Formula & Symmetry & System & Theory & Remark & Highest zone-center phonon [cm⁻¹] & measured \\
\hline
NbMoN2 & P3m1, #156 & - & PET-OMat-S (machine-learned potential) & without LO-TO splitting & 539 & - \\
NbZr3O8 & P-4m2, #115 & - & MACE-MPA-0 (machine-learned potential) & without LO-TO splitting & 616 & - \\
tetragonal barium titanium oxide & - & under an applied pressure of 4 GPa & PBEsol & without LO-TO splitting & 509 & BaTiO3 (P4mm) at ambient pressure: highest zone-centre phonon 519 cm⁻¹ (polycrystal, Raman) \\
Zn2BiBr & R3m, #160 & - & LDA & without LO-TO splitting & 210 & - \\
ordered Ta0.5Nb0.5WS2Se2 & P-6m2, #187 & +1.6% (0001) biaxial strain, out-of-plane dimension fixed & PBE+D3(BJ) & without LO-TO splitting & 387 & - \\
PdNi7 & Pmmm, #47 & - & MEAM (force field) & without LO-TO splitting & 307 & - \\
W3H8 & Cmmm, #65 & - & PET-OMAD-S (machine-learned potential) & without LO-TO splitting & 2373 & - \\
CuAu-ordered Ga0.5Al0.5N & - & uniaxial [001] strain of -1% & PET-OMat-S (machine-learned potential) & without LO-TO splitting & 672 & - \\
CuCd2GaS4 & I-42m & -1.2% biaxial strain in the (100) plane & PET-MAD-S 1.6 (machine-learned potential) & without LO-TO splitting & 331 & - \\
ordered RuGe0.5Si0.5 & P4/mmm, #123 & - & PET-OMat-S (machine-learned potential) & without LO-TO splitting & 264 & - \\
ordered Sc0.25Ga0.25Al0.5N & P-42m, #111 & +1.6% equibiaxial strain in (001) & PBEsol & without LO-TO splitting & 691 & - \\
scandium mononitride & Fm-3m, #225 & keeping the TiN lattice & PBE & without LO-TO splitting & 452 & ScN (Fm-3m): highest zone-centre phonon 340.7 cm⁻¹ (film, spectroscopic ellipsometry) \\
ordered Ge0.875Sn0.125 & P3m1, #156 & -1.5% equibiaxial strain in (0001) & GFN1-xTB (tight binding) & without LO-TO splitting & 251 & Ge0.875Sn0.125 (alloy, diamond cubic, biaxially strained, Fd-3m): highest zone-centre phonon 291.1 cm⁻¹ (film, 300 K, Raman spectroscopy) \\
In4Al4NP7 & Cm, #8 & - & GFN1-xTB (tight binding) & without LO-TO splitting & 443 & - \\
KHfPBr2 & P-6m2, #187 & - & PBEsol & without LO-TO splitting & 323 & - \\
Sn3S2Se4 & C2/m, #12 & - & PBE+D3(BJ) & without LO-TO splitting & 291 & - \\
rutile ferrous fluoride & - & uniaxial [001] strain of +0.5% & PBE & doubtful; without LO-TO splitting & 470 & unstrained FeF2 (P42/mnm): highest zone-centre phonon 494 cm⁻¹ (Raman) \\
hexagonal gallium(III) nitride & - & - & PBE & without LO-TO splitting & 654 & highest zone-centre phonon 692 cm⁻¹ (300 K, inelastic x-ray scattering) \\
Cu2AsBr & R3m, #160 & - & MACE-MPA-0 (machine-learned potential) & doubtful: it relaxed to a cell whose proportions differ from the given one's by over 8%; without LO-TO splitting & 208 & - \\
HfRuMoN3 & I4mm & - & MACE-MPA-0 (machine-learned potential) & doubtful: it relaxed to a cell whose proportions differ from the given one's by over 8%; without LO-TO splitting & 510 & - \\
Mg3SSe2 & Imm2 & - & PBE & without LO-TO splitting & 320 & - \\
wurtzite aluminum arsenide & P63mc, #186 & - & PET-OMAD-S (machine-learned potential) & without LO-TO splitting & 355 & AlAs (zinc blende, F-43m): highest zone-centre phonon 363 cm⁻¹ (Raman) \\
CdHgTe2 & P3m1 & - & PBEsol & without LO-TO splitting & 143 & - \\
BiRuFe2O6 & R3 & - & MACE-MPA-0 (machine-learned potential) & without LO-TO splitting & 529 & - \\
IrPd2NiSi2 & P3m1 & - & PET-OMat-S (machine-learned potential) & without LO-TO splitting & 381 & - \\
MoZrSe4 & P-6m2, #187 & +1% equibiaxial strain in (0001) & GFN1-xTB (tight binding) & doubtful: it relaxed to a cell whose proportions differ from the given one's by over 8%; without LO-TO splitting & 263 & - \\
diarsenic trisulfide & R-3m, #166 & - & LDA & without LO-TO splitting & 342 & - \\
TiO2-II & Pbcn & -1.5% uniaxial strain along [001], other dimensions held & rigid-ion Morse (force field) & without LO-TO splitting & 868 & unstrained TiO2 (rutile, P42/mnm): highest zone-centre phonon 826 cm⁻¹ (Raman-active B2g mode) \\
Ti3TaCo12 & R-3m, #166 & - & MACE-MPA-0 (machine-learned potential) & without LO-TO splitting & 278 & - \\
CuMnS2 & R-3m, #166 & - & SevenNet-0 (machine-learned potential) & not the ground state; without LO-TO splitting & 237 & - \\
Ti4AlN5 & C2/m, #12 & - & MACE-MPA-0 (machine-learned potential) & without LO-TO splitting & 646 & - \\
Ti2CN & P4/mmm, #123 & - & PET-OMat-S (machine-learned potential) & without LO-TO splitting & 609 & - \\